DFT-PBE gives ordered Ta0.5Nb0.5Se4 in #89 (+1.6% equibiaxial strain in (001)) a density of states within about 0.2 eV of the Fermi level of 0.272 states/eV per atom, an energy relative to the unstrained cell of 4.249 meV/atom and a mean in-plane stress, positive in tension of 1.823 GPa.
DFT-PBE predicts that Ta2NbVC3 in #160 (at a pressure of 10 GPa) has a density of states within about 0.2 eV of the Fermi level of 0.434 states/eV per atom.
DFT-r2SCAN gives NbWS2Te2 in #156 (uniaxial strain ε = -1% along [1-100]) a density of states within about 0.2 eV of the Fermi level of 0.612 states/eV per atom.
DFT-PBEsol gives rock-salt SiC in #225 a density of states within about 0.2 eV of the Fermi level of 0.138 states/eV per atom and an energy relative to the R3m structure of 654.7 meV/atom.
DFT-PBE gives CuNiCl4 in #65 (fixed CuFeCl4 cell) a density of states within about 0.2 eV of the Fermi level of 0.577 states/eV per atom, a spin polarisation near the Fermi level of 76.32 % and a largest spin moment on one atom of 1.208 μB.
revTPSS gives C15 CaPd2 in #227 a density of states within about 0.2 eV of the Fermi level of 0.571 states/eV per atom.
DFT-PBE predicts that TaTi3Si4 in #47 (+3% equibiaxial strain in (001)) has a density of states within about 0.2 eV of the Fermi level of 0.619 states/eV per atom.
SCAN gives La2PtO4 in #139 (remark: doubtful) a density of states within about 0.2 eV of the Fermi level of 0.160 states/eV per atom.
DFT-PBE predicts that W4Ta3 in #12 has a density of states within about 0.2 eV of the Fermi level of 0.546 states/eV per atom.
DFT-PBE predicts that rock-salt HfC in #225 (at a pressure of 5 GPa) has a density of states within about 0.2 eV of the Fermi level of 0.133 states/eV per atom.
DFT-PBE gives VTiCN in P4/mmm a density of states within about 0.2 eV of the Fermi level of 0.533 states/eV per atom and a mean Fermi velocity of 4.914 10⁵ m/s.
DFT (LDA) predicts that a sheet of Re2SSe3 has a density of states within about 0.2 eV of the Fermi level of 0.270 states/eV per atom.
DFT (LDA) gives TiOsSb in #157 a density of states within about 0.2 eV of the Fermi level of 0.584 states/eV per atom.
DFT-PBEsol gives beta-FeB (+0.8% equibiaxial strain in (001)) a density of states within about 0.2 eV of the Fermi level of 0.796 states/eV per atom, a spin polarisation near the Fermi level of -74.75 %, a largest spin moment on one atom of 1.198 μB, an energy relative to the unstrained cell of 1.481 meV/atom and a mean in-plane stress, positive in tension of 4.226 GPa. When unstrained FeB (Pnma) is measured, the ordered moment is 1.1 μB (for Fe, 4 K, magnetisation).
DFT (LDA) predicts that CoNiSbI in P3m1 has a density of states within about 0.2 eV of the Fermi level of 0.797 states/eV per atom and a mean Fermi velocity of 2.898 10⁵ m/s.
RPBE gives PtPd in #123 (fixed FePd cell) a density of states within about 0.2 eV of the Fermi level of 1.686 states/eV per atom and a mean Fermi velocity of 3.598 10⁵ m/s.
DFT-PBEsol predicts that RuCoSnAl in #99 ((001) in-plane biaxial strain of +2%, no out-of-plane cell relaxation) has a density of states within about 0.2 eV of the Fermi level of 0.398 states/eV per atom, a spin polarisation near the Fermi level of -5.78 %, a largest spin moment on one atom of 0.452 μB, an energy relative to the unstrained cell of 13.88 meV/atom and a mean in-plane stress, positive in tension of 7.775 GPa.
DFT-r2SCAN predicts that Si4GeSn3 in P2 (-1% biaxial strain in the (001) plane) has a density of states within about 0.2 eV of the Fermi level of 0.016 states/eV per atom, an energy relative to the unstrained cell of 1.953 meV/atom and a mean in-plane stress, positive in tension of -1.243 GPa.
DFT-PBE predicts that Mn2Fe2PdNi3 in #47 has a density of states within about 0.2 eV of the Fermi level of 1.072 states/eV per atom, a spin polarisation near the Fermi level of -51.79 % and a largest spin moment on one atom of 3.377 μB.
DFT-PBEsol predicts that Ni3Cd3AlAs in #25 has a density of states within about 0.2 eV of the Fermi level of 0.377 states/eV per atom.
DFT-r2SCAN gives InGaSb2N4 in #6 (fixed InGaAl2N4 cell) a density of states within about 0.2 eV of the Fermi level of 0.103 states/eV per atom.
DFT-PBEsol gives NiPd in #166 a density of states within about 0.2 eV of the Fermi level of 1.595 states/eV per atom, a mean Fermi velocity of 2.950 10⁵ m/s, a spin polarisation near the Fermi level of -77.15 % and a largest spin moment on one atom of 0.834 μB.
DFT-PBE gives Hf2ZrWSi4 in #47 (at a pressure of 12 GPa) a density of states within about 0.2 eV of the Fermi level of 0.531 states/eV per atom.
DFT-PBE predicts that Ni2AlFe in #123 (uniaxial [001] strain of +3%, laterally clamped) has a density of states within about 0.2 eV of the Fermi level of 0.781 states/eV per atom, a mean Fermi velocity of 3.175 10⁵ m/s, a spin polarisation near the Fermi level of -51.57 %, a largest spin moment on one atom of 2.809 μB, an energy relative to the unstrained cell of 6.010 meV/atom and a uniaxial stress, positive in tension of 5.450 GPa.
AM05 gives B2 CuPd in #221 ((001) in-plane biaxial strain of +2%, no out-of-plane cell relaxation) (remark: doubtful) a density of states within about 0.2 eV of the Fermi level of 0.655 states/eV per atom.
DFT (LDA) predicts that CuAlO2 in #99 (fixed CuGaO2 cell) has a density of states within about 0.2 eV of the Fermi level of 0.315 states/eV per atom and a mean Fermi velocity of 5.066 10⁵ m/s.
MS2 predicts that CoPtGeSi in #25 has a density of states within about 0.2 eV of the Fermi level of 0.238 states/eV per atom, a mean Fermi velocity of 5.137 10⁵ m/s and a largest spin moment on one atom of 0.688 μB.
PW91 predicts that RhNiAl2 in #123 (uniaxial strain ε = +2.4% along [001]) has a density of states within about 0.2 eV of the Fermi level of 0.422 states/eV per atom, a mean Fermi velocity of 4.748 10⁵ m/s, an energy relative to the unstrained cell of 2.556 meV/atom and a uniaxial stress, positive in tension of 2.662 GPa.
PW91 gives Cs2LiAsI6 in P4/mmm a density of states within about 0.2 eV of the Fermi level of 0.336 states/eV per atom.
vdW-DF-cx gives Pt2Pd2GeSi3 in #6 (-0.8% equibiaxial strain in (001)) a density of states within about 0.2 eV of the Fermi level of 0.280 states/eV per atom.
DFT-PBE predicts that RuCo2Si6 in #164 has a density of states within about 0.2 eV of the Fermi level of 0.370 states/eV per atom.
DFT (LDA) predicts that NbMoCo2 in #65 has a density of states within about 0.2 eV of the Fermi level of 0.928 states/eV per atom and a mean Fermi velocity of 4.089 10⁵ m/s.